Simulation summary

NbWS3Se (P3m1), -2% biaxial strain in the (0001) plane / PBE+D3(BJ) / electronic density of states near the Fermi level (within about 0.2 eV): 0.474 states/eV per atom / strain-induced change in total energy: 12.80 meV/atom / mean in-plane normal stress in the tension-positive convention: -5.363 GPa
calcite-type vanadium borate (R3̄c), +1.2% biaxial strain in the (0001) plane / DFT (PBE) / electronic density of states near the Fermi level (within about 0.2 eV): 0.405 states/eV per atom / spin polarization near the Fermi level: 100 % / max. atomic spin moment ms: 1.913 μ_B
VMoS₂Se₂ (P6̄m2), on the lattice of WMoS2Se2 / DFT (PBE) / electronic density of states near the Fermi level (within about 0.2 eV): 0.177 states/eV per atom / spin polarization near the Fermi level: -7.55 % / max. atomic spin moment ms: 1.087 μ_B
TaC (F-43m) / DFT-LDA / electronic density of states near the Fermi level (within about 0.2 eV): 0.371 states/eV per atom / mean Fermi speed: 6.789 10⁵ m/s
Hf2TiCN2 (P3m1) / DFT (PBE) / electronic density of states near the Fermi level (within about 0.2 eV): 0.305 states/eV per atom / Drude ħω_p (rms average over x, y and z): 5.900 eV / unscreened plasma energy in the basal plane: 6.291 eV / c-axis unscreened plasma energy: 5.029 eV / bulk resistivity × MFP, directional mean: 9.988 10⁻¹⁶ Ω m² / ab-plane ρ × λ: 8.888 10⁻¹⁶ Ω m²
CoCuNiSn (F-43m) / DFT-LDA / electronic density of states near the Fermi level (within about 0.2 eV): 0.876 states/eV per atom / mean Fermi speed: 3.541 10⁵ m/s / spin polarization near the Fermi level: -16.68 % / max. atomic spin moment ms: 0.283 μ_B
SrHfAg₂Sb₄ (P4mm), at 2 GPa / DFT (PBE) / electronic density of states near the Fermi level (within about 0.2 eV): 0.400 states/eV per atom
CoPd (P4/mmm) / DFT-LDA / electronic density of states near the Fermi level (within about 0.2 eV): 1.256 states/eV per atom / mean Fermi speed: 3.298 10⁵ m/s / spin polarization near the Fermi level: -75.60 % / max. atomic spin moment ms: 1.906 μ_B [observed: Co0.5Pd0.5 (alloy, Fm-3m): ordered moment 1.97 μB (for Co, magnetic diffuse neutron scattering)]
SnAu₃ (I4/mmm) / DFT (PBEsol) / electronic density of states near the Fermi level (within about 0.2 eV): 0.248 states/eV per atom / mean Fermi speed: 8.948 10⁵ m/s / shear modulus (VRH average): 8.77 GPa / Hill-averaged Young's modulus: 25.73 GPa / elastic constant C11: 145.5 GPa / elastic constant C12: 110.4 GPa
In4C3N (Pm-3m) / DFT-LDA / electronic density of states near the Fermi level (within about 0.2 eV): 0.541 states/eV per atom
nickel monosilicide (P6₃/mmc), started as NiAs type / DFT (PBE) / electronic density of states near the Fermi level (within about 0.2 eV): 0.419 states/eV per atom
tungsten mononitride (P6₃/mmc), +1.5% uniaxial strain along [1-100] / DFT (PBE) / electronic density of states near the Fermi level (within about 0.2 eV): 0.323 states/eV per atom / strain-induced change in total energy: 3.598 meV/atom / uniaxial stress (+ tensile, − compressive): 7.867 GPa
Ta₅NbN₃ (Cm), +2% biaxial strain in the (001) plane, other dimensions held / DFT (PBE) / electronic density of states near the Fermi level (within about 0.2 eV): 0.364 states/eV per atom / strain-induced change in total energy: 20.41 meV/atom / mean in-plane normal stress in the tension-positive convention: 11.58 GPa
TaNbCo3Cu3 (P-6m2), +1.2% biaxial strain in the (11-20) plane / r2SCAN meta-GGA / electronic density of states near the Fermi level (within about 0.2 eV): 0.765 states/eV per atom / strain-induced change in total energy: 3.806 meV/atom / mean in-plane normal stress in the tension-positive convention: 4.138 GPa
MgLa2WO6 (R-3), +2.4% biaxial strain in the (11-20) plane / DFT (PBE) / electronic density of states near the Fermi level (within about 0.2 eV): 0.583 states/eV per atom / strain-induced change in total energy: 10.08 meV/atom / mean in-plane normal stress in the tension-positive convention: 4.902 GPa
hcp nickel (P6₃/mmc) / DFT (PBEsol) / electronic density of states near the Fermi level (within about 0.2 eV): 1.961 states/eV per atom / mean Fermi speed: 2.183 10⁵ m/s / spin polarization near the Fermi level: -82.94 % / max. atomic spin moment ms: 0.684 μ_B / E − E_fcc: 28.76 meV/atom [observed: Ni (Fm-3m): ordered moment 0.6 μB (for Ni, reduced to saturation at 0 K)]
YNi2B2C (I4/mmm), -3% uniaxial strain along [001], other dimensions held / r2SCAN meta-GGA / electronic density of states near the Fermi level (within about 0.2 eV): 0.405 states/eV per atom
ordered Sn₀.₁₂₅Ge₀.₈₇₅ (Cm), -2% biaxial strain in the (001) plane / GFN1-xTB (tight binding) / electronic density of states near the Fermi level (within about 0.2 eV): 0.052 states/eV per atom / strain-induced change in total energy: 7.176 meV/atom / mean in-plane normal stress in the tension-positive convention: -2.191 GPa
PtCu₂Ga₂ (R3m) / r2SCAN meta-GGA / electronic density of states near the Fermi level (within about 0.2 eV): 0.400 states/eV per atom
ScNbSe₂Te₂ (P6̄m2) / DFT-LDA / electronic density of states near the Fermi level (within about 0.2 eV): 1.001 states/eV per atom
gamma-molybdenum monocarbide (P6̄m2), at 6 GPa / DFT (PBE) / electronic density of states near the Fermi level (within about 0.2 eV): 0.212 states/eV per atom / mean Fermi speed: 5.604 10⁵ m/s / Drude ħω_p (rms average over x, y and z): 4.235 eV / unscreened plasma energy in the basal plane: 4.391 eV / c-axis unscreened plasma energy: 3.903 eV / bulk resistivity × MFP, directional mean: 16.34 10⁻¹⁶ Ω m²
Pt₃TeSe₅ (P3m1) / r²SCAN+rVV10 (remark: doubtful: it relaxed to a cell whose proportions differ from the given one's by over 8%) / electronic density of states near the Fermi level (within about 0.2 eV): 0.198 states/eV per atom
KNiFeAs₂ (I4̄m2) / DFT (PBEsol) / electronic density of states near the Fermi level (within about 0.2 eV): 0.510 states/eV per atom
InGa₃N₂As₂ (Pm), +0.5% uniaxial strain along [010] / DFT (PBEsol) / electronic density of states near the Fermi level (within about 0.2 eV): 0.127 states/eV per atom